r2SCAN run on cubic FeCo₄Al₃ (Im3̄m) finished: largest atomic moment = 2.84 μB, magnetisation = 0.65 T, size of the spin polarisation at Fermi level = 99 %, lead of parallel spins over the best other order = 52 meV per magnetic atom
r2SCAN run on hexagonal BaThCd₄ (P6/mmm) finished: energy of formation = -0.31 eV per atom
r2SCAN run on tetragonal CaZr₂Ir₂ (103) surface (I4/mmm) finished: surface energy = 1.31 J/m²
PBEsol run on orthorhombic Sn₇GeO₁₆ (Immm), temperature: 300 finished: lattice thermal conductivity in its best direction at 300 K by the Boltzmann equation in PBEsol = 24.90 W/(m K), mean lattice thermal conductivity with one isotope of each element at 300 K by the Boltzmann equation in PBEsol = 22.91 W/(m K), share of the heat-carrying phonons' scattering that is by four-phonon collisions at 300 K by the Boltzmann equation in PBEsol = 4.9 %, free path beyond which half of the heat is carried at 300 K by the Boltzmann equation in PBEsol = 64.4 nm, lattice thermal conductivity along a at 300 K by the Boltzmann equation in PBEsol = 21.31 W/(m K), lattice thermal conductivity along b at 300 K by the Boltzmann equation in PBEsol = 20.16 W/(m K)
anisotropic Eliashberg theory in r2SCAN run on orthorhombic ScTaC (Pmmn) finished: superconducting temperature by anisotropic Eliashberg theory in r2SCAN = 0.0 K
HSE06 run on ThOTe (P4/nmm) finished: static permittivity = 20.0
r2SCAN run on rhombohedral ZnCN₂ (R3̄m) finished: volume = 10.6 Å³ per atom [measured: ZnCN2 (I-42d): volume = 13.16 Å³/atom (293 K, diffraction)]
r2SCAN run on tetragonal Nb₅GaSb₂ (101) surface (I4/mcm) finished: work function = 4.07 eV
r2SCAN+U run on orthorhombic CoTi₂O₅ (Cmcm) finished: density = 4.24 g/cm³, energy above competing phases = -5 meV/atom
linear response in r2SCAN run on Nb3MoSe8 (Pm) finished: electron-phonon coupling λ = 2.06
r2SCAN run on monoclinic Y₆BeSe₅ (111̄) surface (C2/m) finished: surface energy = 0.89 J/m²
r2SCAN run on tetragonal CaPd₂As₂ (I4/mmm) finished: density = 7.04 g/cm³, energy above competing phases = 13 meV/atom, states at Fermi level = 0.35 per eV per atom
r2SCAN run on tetragonal Ga₂MoO₆ (P4₂/mnm) finished: lattice thermal conductivity in its best direction at 300 K by the Boltzmann equation in r2SCAN = 4.89 W/(m K)
HSE06 run on RbPrTe4 (P4/nbm) (remark: 4f levels left out) finished: computed band gap = 0.82 eV
Boltzmann equation in PET-MAD, on a structure that the potential relaxed and DFT didn't, with Mg's mass set to 65.4 run on SrMg2O3 (Immm), temperature: 300, mass of: Mg, mass: 65.4 finished: share of the lattice thermal conductivity that is tunnelling between modes at 300 K by the Boltzmann equation in a learned potential, with one element's mass changed = 3.77 %, share of the heat-carrying phonons' scattering that is by four-phonon collisions at 300 K by the Boltzmann equation in a learned potential, with one element's mass changed = 9.3 %, free path beyond which half of the heat is carried at 300 K by the Boltzmann equation in a learned potential, with one element's mass changed = 20.1 nm, lattice thermal conductivity along a at 300 K by the Boltzmann equation in a learned potential, with one element's mass changed = 7.90 W/(m K), lattice thermal conductivity along b at 300 K by the Boltzmann equation in a learned potential, with one element's mass changed = 9.80 W/(m K), lattice thermal conductivity along c at 300 K by the Boltzmann equation in a learned potential, with one element's mass changed = 6.74 W/(m K)
HSE06 run on cubic HfNb₂O₇ (Pa3̄) finished: volume = 19.5 Å³ per atom
r2SCAN run on MnFe2Ge3 (Cmmm), (110) surface finished: work function = 4.56 eV
r2SCAN+U+rVV10 run on Co4Ta2O9 (P-3c1) (remark: the magnetic order is undecided) finished: net moment = 0.00 μB per atom
HSE06 run on monoclinic Ba₂P₇Cl (P2₁/m) finished: net moment = 0.00 μB per atom
r2SCAN run on orthorhombic In₅As₃S₃ (Pmm2) finished: computed band gap = 0.65 eV
HSE06 run on hexagonal NaBC (P6₃/mmc) finished: volume = 9.4 Å³ per atom
Boltzmann equation in r2SCAN run on orthorhombic Mg₂InSbN₄ (Pmn2₁) finished: share of the lattice thermal conductivity that is tunnelling between modes at 300 K by the Boltzmann equation in r2SCAN = 0.24 %, ratio of the best direction's lattice thermal conductivity to the worst's at 300 K by the Boltzmann equation in r2SCAN = 1.63, lattice thermal conductivity in its worst direction at 300 K by the Boltzmann equation in r2SCAN = 37.32 W/(m K), mean width of the phonons, as a share of their frequency, in r2SCAN at 300 K = 0.4 %, mean lattice thermal conductivity in r2SCAN at 300 K = 48.79 W/(m K)
r2SCAN run on monoclinic Y₄In₂O (P2₁/m) (remark: without scattering by electrons or spins; metallic, and in good metals electrons carry most of the heat; the lattice part leaves out scattering by electrons, so may be too high) finished: lattice thermal conductivity along a at 300 K by the Boltzmann equation in r2SCAN = 1.95 W/(m K), lattice thermal conductivity along b at 300 K by the Boltzmann equation in r2SCAN = 1.68 W/(m K), lattice thermal conductivity along c at 300 K by the Boltzmann equation in r2SCAN = 2.49 W/(m K), mean lattice thermal conductivity with one isotope of each element at 300 K by the Boltzmann equation in r2SCAN = 2.03 W/(m K), lattice thermal conductivity in r2SCAN at 300 K in the best direction = 2.50 W/(m K)
r2SCAN+rVV10 run on tetragonal NaIn₂Ga (P4/mmm) finished: width of the hyperbolic range of photon energy = 0.00 eV, chroma C* = 1, lightness L* = 95, redness a* = 0.00, yellowness b* = 1, least plasma energy over polarisations = 8.79 eV